{"compound": "trigonal SrAlH4Cl", "space_group": "#156", "method": "DFT (r2SCAN)", "magnetic moment [μB per atom]": 0.00}
{"compound": "orthorhombic BaIrB2", "space_group": "#38", "system": "(100) surface plane", "method": "DFT (r2SCAN)", "electron work function [eV]": 1.24}
{"compound": "cubic FeAl2", "space_group": "#225", "method": "DFT (r2SCAN)", "ΔEf [eV per atom]": 0.06, "experiment": "FeAl2 (P-1): formation enthalpy = -18.9 kcal/mol (298 K)"}
{"compound": "HO–Si–Si(O)–OH dimers at +0.5% strain", "method": "VASP (PBE, initial state)", "O 1s core-level shift [eV]": -0.27, "Si 2p binding energy shift of the right atom [eV]": 0.51}
{"compound": "WSe2–MoSe2 alloy (15% MoSe2) doped with Nb to 10^20.5 cm⁻³, grown at 850 °C, anion share 0.6 and a hydrogen partial pressure of 10^−3 bar, with a post-growth anneal at 775 °C", "method": "Our DFT code (r2SCAN)", "log10 p (cm^-3)": 20.50, "log10 of the solid solubility limit in atoms/cm³": 20.89, "supersaturation (μ − μ_sat) [eV]": -0.222}
{"compound": "In2ThI6", "space_group": "P21/c", "method": "r2SCAN+rVV10", "ΔEf [eV per atom]": -1.01}
{"compound": "rock-salt KCl", "space_group": "#225", "method": "r2SCAN+rVV10", "theoretical density [g/cc]": 2.04, "energy above the lowest-energy combination of other phases [meV per atom]": -344, "cohesive energy [eV per atom]": 3.41, "experiment": "density = 1.98 g/cm³ (sylvine), cohesive energy = 3.23 eV per atom (fcc)"}
{"compound": "NV⁻ in diamond (ε = (+1, +1, +1)%, [¹³C] = 2.5%)", "method": "r2SCAN hyperfine tensors", "nuclear-spin memory qubits per defect center": 1.02}
{"compound": "hexagonal ordered W0.75Mo0.25C", "space_group": "#187", "system": "(10-10) surface plane", "method": "RPBE", "RPBE-calculated nitrogen adsorption energy ΔE_N* [eV]": -0.69}
{"compound": "orthorhombic NaVO2(OH)2", "space_group": "#43", "method": "DFT (r2SCAN)", "volume [Å³ per atom]": 11.0}
{"compound": "trigonal LiMgAlF6", "space_group": "#149", "method": "DFT (r2SCAN)", "magnetic moment [μB per atom]": 0.00}
{"compound": "HS–Si(O)–CH2–Si(O)–NH2 dimers at +0.5% strain", "method": "VASP (PBE, half hole)", "Si 2p binding energy shift of the left atom [eV]": 1.38, "Si 2p binding energy shift of the right atom [eV]": 1.10}
{"compound": "monoclinic CuP4Se3Cl", "space_group": "#14", "method": "r2SCAN+rVV10", "theoretical density [g/cc]": 3.53, "energy above the lowest-energy combination of other phases [meV per atom]": 18, "cohesive energy [eV per atom]": 3.32}
{"compound": "RhB", "space_group": "Cmcm", "system": "(110) surface", "method": "DFT (r2SCAN)", "surface energy σ [J m⁻²]": 1.93}
{"compound": "trigonal Er3Pt2", "space_group": "#164", "method": "DFT (r2SCAN)", "volume [Å³ per atom]": 23.6}
{"compound": "tetragonal BaIr2Ge2", "space_group": "#139", "method": "r2SCAN+rVV10", "ΔEf [eV per atom]": -0.69}
{"compound": "trigonal PbBiTcO7", "space_group": "#147", "method": "hybrid DFT (HSE06)", "calculated min. direct gap [eV]": 3.17}
{"compound": "triclinic SrPbSnF6", "space_group": "#2", "method": "r2SCAN+rVV10", "magnetic moment [μB per atom]": 0.00}
{"compound": "alpha-Ga2O3", "system": "(01-12) surface plane", "method": "DFT (r2SCAN)", "surface energy σ [J m⁻²]": 1.54}
{"compound": "orthorhombic YF3", "space_group": "#62", "method": "an estimate of Ce³⁺'s light (PBEsol ΔSCF and a learned potential's force constants)", "predicted Stokes shift ΔS of the Ce³⁺ activator [eV]": 0.93, "predicted full width at half maximum of each of the two Ce³⁺ emission sub-bands at 300 K [meV]": 380}
{"compound": "10^18.5 cm⁻³ Zn-doped CuInSe2 from growth at 550 °C, Cu share 1 and anion share 1", "method": "VASP (PBEsol)", "remark": "a lower limit", "log10 of the solid solubility limit in atoms/cm³": 21.50}
{"compound": "hexagonal AgCuO2", "space_group": "#194", "system": "(20-21) surface plane", "method": "DFT (r2SCAN)", "remark": "may be polar", "surface energy σ [J m⁻²]": 1.03}
{"compound": "cubic USi3", "space_group": "#221", "system": "(111) surface plane", "method": "DFT (r2SCAN)", "electron work function [eV]": 3.84}
{"compound": "tetragonal CsGaF4", "space_group": "#123", "method": "DFT (r2SCAN)", "theoretical density [g/cc]": 4.76, "energy above the lowest-energy combination of other phases [meV per atom]": -8, "cohesive energy [eV per atom]": 4.20}